Simulation summary

| formula | symmetry | system | method | result | observed |
|---|---|---|---|---|---|
| NbTaW2 | P4/mmm | - | SevenNet-0 (machine-learned potential) | C44 46.35 GPa; Poisson's ratio (Voigt–Reuss–Hill average) 0.416; polycrystalline longitudinal sound velocity 4.466 km s⁻¹; speed of sound (shear waves, polycrystal) 1.689 km s⁻¹; θD from the mean sound velocity 221.6 K | - |
| Ti3Co3SnSi2 | P-62m, #189 | - | MACE-MPA-0 (machine-learned potential) | bulk elastic modulus 161 GPa | - |
| 3R-WS2 | R3m, #160 | -3.6% biaxial strain in the (0001) plane | vdW-DF-C09 | orientationally averaged effective hole mass (harmonic average) 0.812 m₀; elastic strain energy 45.96 meV per atom; average in-plane stress (tensile positive) -12.40 GPa | WS2 (single layer, P63/mmc): hole mass 0.4 m_e (monolayer, film, 110 K, ARPES) |
| TaSnS3Se | P3m1, #156 | - | PBE+D3(BJ) | crystallographic density Dx 6.349 g cm⁻³; average distance from each atom to its closest neighbor 2.560 Å; lattice constant a 3.456 Å; lattice parameter c 12.00 Å; mean distance between the tin site and the 6 closest atoms 2.641 Å | - |